{"formula": "InGaMgO4", "sg": "R3m", "case": "-3% (0001) biaxial strain", "xc": "PBEsol", "volume per atom [Å^3/atom]": 11}
{"formula": "VCo2Ge", "sg": "Fm-3m", "case": "at a pressure of 8 GPa", "xc": "PBEsol", "a [Å]": 5.628, "volumetric mass density [g/cc]": 8.998, "average nearest-neighbour interatomic distance [Å]": 2.437, "shortest Ge nearest-neighbour distance [Å]": 2.437, "longest Ge–X distance (X = first-shell neighbor) [Å]": 2.437, "volume change [%]": -3.282}
{"formula": "Zr4AlC3", "sg": "P63/mmc", "xc": "PBE", "volume per atom [Å^3/atom]": 15}
{"formula": "ordered Ba0.75Ca0.25MnF4", "sg": "Cm", "xc": "r²SCAN", "largest single-site spin moment (m_max) [μB]": 4.620}
{"formula": "θ-aluminum(III) oxide", "sg": "C2/m", "case": "uniaxially strained by +0.8% along [010]", "xc": "LDA", "volume per atom [Å^3/atom]": 9, "experiment": "unstrained Al2O3 (C2/m): volume = 9.37 Å³/atom (diffraction)"}
{"formula": "ditantalum pentoxide (Ta2O5)", "sg": "Pmmn", "case": "+1% (001) biaxial strain", "xc": "HSE06@PBE", "calculated min. direct gap [eV]": 4.494, "experiment": "unstrained Ta2O5 (Amm2): band gap = 4.0 eV (powder, diffuse reflectance)"}
{"formula": "SrCa2F6", "sg": "I4/mmm", "case": "-2% (001) biaxial strain", "xc": "r2SCAN+D3(BJ)", "hole conductivity effective mass (directional harmonic mean) [m₀]": 2.044, "strain energy Es [meV atom⁻¹]": 6.300, "mean biaxial stress (tension positive) [GPa]": -3.645}
{"formula": "Sn5Ge5Si2", "sg": "Cm", "case": "+1.8% shear deformation between [100] and [010]", "xc": "PBE+D3(BJ)", "N(E) within ~0.4 eV of EF [states/eV per atom]": 0.105}